With r2SCAN+D3(BJ), we obtain for tetragonal HfO₂ an atomic volume of 11 A^3/atom. Experiment gives HfO2 (P21/c) a volume of 11.53 Å³/atom (diffraction).

With r²SCAN, we obtain for Cd1 O3 Sn2 (C2/m, #12) an atomic volume of 18 A^3/atom.